Simulation summary

| crystal | space group | theory | remark | result | measured |
|---|---|---|---|---|---|
| CaCoSi2O6 | C2/c | r2SCAN+U | - | volume 11.1 Å³/atom | volume 11.09 Å³/atom (diffraction) |
| SrZnGe<sub>2</sub> | Cmcm | r2SCAN | - | spread of the superconducting gap over the Fermi surface in r2SCAN, with any correction for spin-orbit coupling 55 %; London penetration depth without defects in r2SCAN, with any correction for spin-orbit coupling 55 nm; coherence length without defects in r2SCAN, with any correction for spin-orbit coupling 362 nm; product of λ and the phonons' mean square energy in r2SCAN, with any correction for spin-orbit coupling 105 meV²; logarithmic mean energy of the phonons that couple in r2SCAN, with any correction for spin-orbit coupling 8.7 meV; thermodynamic critical field at 0 K 13 mT | - |
| Sr<sub>6</sub>CdHf(BO<sub>3</sub>)<sub>6</sub> | R-3 | r2SCAN | - | volume 12.6 Å³/atom | - |
| CaTaN2 | R-3m | anisotropic Eliashberg theory in r2SCAN | - | superconducting temperature by anisotropic Eliashberg theory in r2SCAN 16.2 K | - |
| ZrSnSe<sub>4</sub> | P-3m1 | r2SCAN | - | volume 27.3 Å³/atom | - |
| Mg<sub>2</sub>SnSiN<sub>4</sub> | I-4 | Kwant, on bands from HSE06 with spin-orbit coupling | for an indirect gap, without phonons | tunnelling current at a reverse bias of 0.3 V -4.4 log₁₀ of A/cm² | - |
| NiMnO2(OH) | Cmc21 | HSE06 | - | calculated least direct gap 3.80 eV | - |
| Y3AsSe2 | Immm | r2SCAN | - | net magnetic moment 0.00 μB/atom | - |
| alpha-Cr<sub>2</sub>O<sub>3</sub> | - | Boltzmann equation in r2SCAN+U | without scattering by spins | ratio of the best direction's lattice thermal conductivity to the worst's at 300 K by the Boltzmann equation in r2SCAN+U 1.25; lattice thermal conductivity in its worst direction at 300 K by the Boltzmann equation in r2SCAN+U 53.78 W/(m K); mean lattice thermal conductivity in r2SCAN+U at 300 K 58.2 W/(m K) | thermal conductivity 16 W/(m K) (300 K) |
| CaSc<sub>2</sub>S<sub>4</sub> | Pnma | Boltzmann equation in r2SCAN | - | share of the lattice thermal conductivity that is tunnelling between modes at 300 K by the Boltzmann equation in r2SCAN 12.33 %; ratio of the best direction's lattice thermal conductivity to the worst's at 300 K by the Boltzmann equation in r2SCAN 2.62; lattice thermal conductivity in its worst direction at 300 K by the Boltzmann equation in r2SCAN 2.05 W/(m K); mean width of the phonons, as a share of their frequency, at 300 K by the Boltzmann equation in r2SCAN 1.65 %; mean lattice thermal conductivity in r2SCAN at 300 K 3.4 W/(m K) | - |
| Fe3Ga2 | R-3m | r2SCAN | - | density 7.44 g/cm³; energy above competing phases 64 meV/atom; cohesive energy 3.99 eV/atom; states at Fermi level 0.48 per eV per atom | - |
| Pd<sub>7</sub>Tl | Fm-3m | r2SCAN | - | volume 15.7 Å³/atom | - |